First-principles data

formula; symmetry; system; theory; remark; result; expt.
cubic K3SbO3; I-43m, #217; -; SevenNet-l3i5 (machine-learned potential); -; mean atomic volume 22.5 Å^3/atom; K3SbO3 (P213): volume = 20.81 Å³/atom (293 K, diffraction)
wurtzite SiGe; P63mc, #186; -; PBEsol; -; min. optical phonon freq. at Γ (imag. as negative) 65.71 cm^-1; -
trigonal TiSi3O8; P3m1, #156; on the lattice of GeSi3O8; PBEsol; doubtful; average electron effective mass 4.18 m0; -
trigonal lutetium(III) fluoride (LuF3); P-3m1, #164; +3% shear strain between [1-100] and [11-20]; PBEsol; -; "min. optical phonon freq. at Γ (imag. as negative) 124.5 cm^-1; mean high-frequency relative permittivity 2.473; long-wavelength refractive index n∞ averaged over polarisation directions 1.573"; unstrained LuF3 (Pnma): electronic permittivity = 2.453 (along c, 295 K, polarized infrared reflectance), refractive index = 1.525 (at 589 nm, only one index listed)
monoclinic Sr3Nb2S7; C2/m, #12; at 1.5 GPa; PBE; -; computed band gap Eg 0.00 eV; -
monoclinic TiMoTe4; P2/m, #10; -; PBE; doubtful: it includes the strain energy of another functional's geometry; formation enthalpy -0.41 eV atom⁻¹; -
orthorhombic Cr2PAs; Pmn21, #31; +1% uniaxial strain along [010]; LDA; -; computed band gap Eg 0.00 eV; -
orthorhombic HfNbTi2Si4; Pmmm, #47; -; r2SCAN+rVV10; -; DOS near EF (about ±0.2 eV) 0.508 states/eV per atom; -
rhombohedral manganous sulfide (MnS); R-3m, #166; +1.6% uniaxial strain along [0001]; revPBE+U; -; maximum spin magnetic moment on a single atom 4.519 μ_B; unstrained MnS (α, Fm-3m): ordered moment = 5 μB (for Mn, 4.2 K)
Sr2TiSnO6; P4/mmm; -; PBE; -; formation enthalpy -2.67 eV atom⁻¹; -
rhombohedral Ge3Si5; R3m, #160; -; r2SCAN; -; computed smallest direct gap 1.220 eV; -
Zn2STe; P3m1; -1.5% biaxial strain in the (11-20) plane; PBEsol; -; "lattice parameter a 4.006 Å; c lattice constant 6.546 Å; crystallographic density Dx 5.227 g/cm3; mean NN distance 2.383 Å; d_min(Zn–first shell) 2.297 Å; maximum distance from Zn to its first-shell neighbors 2.605 Å"; -